First-principles data

According to revTPSS, RhHgPb4 (space group I422) has a cell volume per atom of 24.5 Å³/atom.
According to PBE+D3(BJ), silica (space group I4/mcm) has a computed band gap of 4.77 eV. In the lab, SiO2 (phase not stated) shows a band gap of 8.6 eV (bulk).
According to r²SCAN+rVV10, TaSnSe4 (space group P-3m1) has a cell volume per atom of 24.2 Å³/atom.
According to PET-OMAD-S (machine-learned potential), ZrSiC2 (space group P63mc) has a Voigt–Reuss–Hill shear modulus of 53.49 GPa, an E_VRH of 144.2 GPa, an elastic stiffness coefficient c11 of 266.2 GPa, an elastic stiffness coefficient c12 of 82.21 GPa, an elastic stiffness coefficient c13 of 117.0 GPa and an elastic stiffness coefficient c33 of 255.5 GPa.
According to DFT-PBE, Ni3Cd2Si3As6 (space group I-43m) has a magnetic moment per atom of 0.00 Bohr magnetons per atom.
According to vdW-DF2, SnIn (space group Imma) (remark: doubtful: it relaxed to a cell whose proportions differ from the given one's by over 8%) has a formation energy of 0.08 eV atom⁻¹.
At the SevenNet-0 (machine-learned potential) level, SnGeTi4O12 (space group C2) shows a cell volume per atom of 18.9 Å³/atom.
According to MACE-MPA-0 (machine-learned potential), antiperovskite CdCNi3 has a formation energy of 0.03 eV atom⁻¹.
According to DFT-PBEsol, SnSi4C5 (space group Imm2) (-1% biaxial strain in the (001) plane) (remark: doubtful) has a static dielectric constant of 11.2.
According to DFT-PBE, HfTaN2 (space group P-6m2) has a ρ_calc of 14.38 g/cm^3, an average nearest-neighbour interatomic distance of 2.228 Å, a length of lattice vector a of 3.045 Å, a c of 5.575 Å and a ⟨d⟩ from the Ta site to its 6 NNs of 2.212 Å.
At the DFT-PBEsol level, nickel monosilicide (space group Pmmn) shows a total DOS at the Fermi energy of 0.268 states/eV per atom, an avg. Fermi velocity vF of 5.817 10⁵ m/s and a relative total energy (Pnma phase taken as zero) of 42.15 meV per atom.
At the DFT-PBEsol level, HgZn2SeTe2 (space group P3m1) (at 2 GPa) shows a volume change of -3.679 %.
According to DFT-PBE, Mg3CdZn2Se6 (space group P3m1) (sheared by +3.38% between the [1-100] and [0001] axes) has an average nearest-neighbour interatomic distance of 2.545 Å, a distance from selenium to the closest atom in its first coordination shell of 2.483 Å and a first-shell Se bond distance (max.) of 2.671 Å.
According to DFT-r2SCAN, R8 Ge (space group R-3) has a cell volume per atom of 20.9 Å³/atom. When Ge (Fd-3m) is measured, the volume is 22.63 Å³/atom (298 K, diffraction).
According to optB88-vdW, LiPdSi2 (space group Cmcm) has a D(E) averaged from about 0.2 eV below to about 0.2 eV above EF of 0.405 states/eV per atom.
According to DFT-PBE, a free-standing 2D crystal of MoSeTe (in-plane strain: +1.5%, biaxial) has a lowest zone-centre optic mode frequency (negative when imaginary) of 132.2 cm⁻¹.